First-principles data

crystal & space group & theory & result & measured \\
\hline
NaCaSb & P$\bar{6}$2m, No. 189 & vdW-DF3-opt2 & E$_{form}$ -0.82 eV atom⁻¹ & - \\
Ca$_2$MnOsO$_6$ & P2$_1$/c, No. 14 & r2SCAN+U & calculated bandgap energy 0.38 eV & - \\
Ti$_3$Re$_4$Si$_2$ & P$\bar{6}$, No. 174 & r²SCAN & E$_{form}$ -0.41 eV atom⁻¹ & - \\
Cu$_3$ScS$_3$ & P$\bar{3}$1m, No. 162 & HSE06 & calculated bandgap energy 2.13 eV & Cu3ScS3 (trigonal, P-3): band gap = 1.86 eV (thermal gap from conductivity) \\
W2Re4C3 & Pbcn & r²SCAN & rigidity modulus 130 GPa; Young modulus 348 GPa & - \\
ordered Rb$_{0.5}$K$_{1.5}$PtC$_2$ & P6$_3$mc, No. 186 & r²SCAN & rigidity modulus 18 GPa; Young modulus 47 GPa & - \\
rock-salt ScBi & Fm-3m & r²SCAN & D$_{calc}$ 7.77 g cm⁻³; E$_{coh}$ per atom 4.00 eV atom⁻¹; N(E$_F$) 0.15 per eV per atom & - \\
LaBiNi$_2$O$_6$ & C2/m, No. 12 & r2SCAN+rVV10 & largest site-resolved magnetic moment 1.63 μB; magnetization 0.00 T; energetic preference for ferromagnetism over the lowest-lying alternative ordering -2 meV per magnetic atom & - \\
Ga$_2$CrSe$_4$ & I$\bar{4}$, No. 82 & PBE & E$_{form}$ -0.44 eV atom⁻¹ & - \\
BaClF & P6$_3$/mmc, No. 194 & r2SCAN0 & calculated smallest direct band-gap energy E$_g$,dir 7.75 eV; D$_{calc}$ 4.42 g cm⁻³; E$_{compound}$ − E$_{competing}$ phases 70 meV per atom & BaClF (phase not stated): density = 4.51 g/cm³ (291 K, tetragonal) \\
LiGaSi2O6 & Pma2 & r²SCAN & D$_{calc}$ 2.92 g cm⁻³; E$_{compound}$ − E$_{competing}$ phases 29 meV per atom; E$_{coh}$ per atom 5.78 eV atom⁻¹ & - \\
RbLiMnTe$_2$ & I$\bar{4}$m2, No. 119 & r2SCAN linear response, Monte Carlo & linear-response Néel temperature T$_N$ 124 K & - \\
Y4GaSb & I4mm & r²SCAN & largest site-resolved magnetic moment 0.17 μB; magnetization 0.09 T; unsigned degree of spin polarisation at E$_F$ 15 %; energetic preference for ferromagnetism over the lowest-lying alternative ordering 5 meV per magnetic atom & - \\
B2 LaMg & Pm-3m & r²SCAN & E$_{form}$ -0.13 eV atom⁻¹ & formation enthalpy = -24.3 kJ/mol (β-brass type, 292 K) \\
Ca2AlCl7 & C2 & r²SCAN & D$_{calc}$ 2.10 g cm⁻³; E$_{coh}$ per atom 4.02 eV atom⁻¹ & - \\
α-PbF2 & Pnma & r²SCAN & V/N 15.7 Å³/atom & volume = 15.91 Å³/atom (diffraction) \\